First-principles data

[M11] tetragonal K₂HgSiSe₄ [I4̄2m, No. 121], under uniaxial strain of +1.2% in the [001] direction: computed direct gap E_g,dir = 7.058 eV
[r2SCAN] Zr₂InC MAX phase [P6₃/mmc, No. 194]: electrical resistivity at 300 K = 15.2 μΩ·cm
[LDA] CaMgGe [F-43m]: electron effective mass m* = 0.36 m0
[optB88-vdW] tetragonal Zr₆WPt [I4/mmm, No. 139], in the Nb₆WPt lattice: D(E) averaged from about 0.2 eV below to about 0.2 eV above E_F = 1.092 states/eV per atom
[LDA] orthorhombic FeAl [Imma, No. 74], at a pressure of 6 GPa (remark: doubtful: the cells may differ in a second way, such as a distortion that only some of them made, so their differences needn't come from the stated change): D(E) averaged from about 0.2 eV below to about 0.2 eV above E_F = 0.834 states/eV per atom, average v_F = 2.923 10⁵ m/s, spin polarization near the Fermi level = -39.12 %, largest local magnetic moment (spin contribution) = 1.905 μB; vs measured: FeAl (Pm-3m) at ambient pressure: ordered moment = 0 μB (for Fe)
[HSE06] orthorhombic Li₃Lu₂ScPt₃Si₃ [Imm2, No. 44]: computed direct gap E_g,dir = 1.555 eV
[rMS-RPBEl] trigonal TiNbNi₂Zn₂ [P3̄m1, No. 164], under uniaxial strain of -2% in the [11̄00] direction: D(E) averaged from about 0.2 eV below to about 0.2 eV above E_F = 0.429 states/eV per atom
[optB88-vdW] AlB2-type WB₂: D(E) averaged from about 0.4 eV below to about 0.4 eV above E_F = 0.462 states/eV per atom
[PET-OMat-S (machine-learned potential)] tetragonal WNi₃Zn₂ [P4/mmm, No. 123] (remark: without LO-TO splitting): highest phonon wavenumber at q = 0 (without LO–TO splitting) = 247 cm^-1
[BEEF-vdW] Zn4SSe2Te [I-42m]: volume per atom = 24.5 Å³ per atom
[MACE-MPA-0 (machine-learned potential)] trigonal In₂GaN₂As [P3m1, No. 156]: incompressibility = 87 GPa
[r²SCAN+rVV10+SOC] CdHg2ZnTe4 [P-4m2], +2% biaxial strain in the (110) plane, other dimensions held: E(ε) − E(0) = 7.538 meV atom⁻¹, average in-plane stress (tensile positive) = 1.748 GPa
[PBEsol] cubic CuZn₃Te₄ [P4̄3m, No. 215], biaxial ε_∥ = -2%, (110) plane: volume per atom = 26.3 Å³ per atom
[optB88-vdW] tetragonal TaHfMoRh [P4mm, No. 99] (remark: doubtful): average v_F = 3.231 10⁵ m/s
[HSE06] monoclinic Rb₂GeSeTe [P2₁/m, No. 11]: computed electronic band gap = 1.32 eV
[r²SCAN+rVV10] trigonal SrZnS₂O₈ [P3̄m1, No. 164]: heat of formation = -2.03 eV/atom